crystal & space group & case & functional & volume [Å³ per atom] & experiment \\
\hline
monoclinic TlY₂Ta₃O₁₂ & No. 13 & - & DFT (r2SCAN) & 12.6 & - \\
rhombohedral Al₃₁SiO₄₈ & No. 146 & - & DFT (r2SCAN) & 8.6 & - \\
hexagonal TiV₈Zn₃Ga₂C₄ & No. 187 & - & DFT (r2SCAN) & 12.3 & - \\
cubic TaRe & No. 221 & - & DFT (r2SCAN) & 16.2 & - \\
Ni9Ge2Si & P4/mmm & - & DFT (r2SCAN) & 10.8 & - \\
rhombohedral In₃Sn₄O₁₂ & No. 146 & - & DFT (r2SCAN) & 12.3 & - \\
trigonal SrLa₄AcGa₅HfO₁₈ & No. 143 & - & DFT (r2SCAN) & 12.2 & - \\
tetragonal Tl₅Ca₂Cd₆Te₅F₁₁ & No. 115 & ISPIN = 1 & r2SCAN+rVV10 & 22.9 & - \\
cubic YGa₃ & No. 221 & - & DFT-LDA & 18.0 & - \\
V5B6 & Pmma & - & DFT (r2SCAN) & 8.6 & - \\
tetragonal Y₃C₅ & No. 123 & - & DFT (r2SCAN) & 15.0 & - \\
hexagonal zirconium(III) nitride & No. 194 & - & DFT (r2SCAN) & 12.1 & ZrN (Fm-3m): volume 11.99 Å³/atom (diffraction) \\
tetragonal Ti₂WIn & No. 123 & - & DFT (r2SCAN) & 17.4 & - \\
tetragonal ScZrTiOs₃ & No. 99 & - & DFT (r2SCAN) & 16.2 & - \\
tetragonal NdPtAl₃ & No. 107 & - & DFT (r2SCAN) & 19.8 & - \\
Ti2C & Fd-3m & - & DFT (r2SCAN) & 13.3 & - \\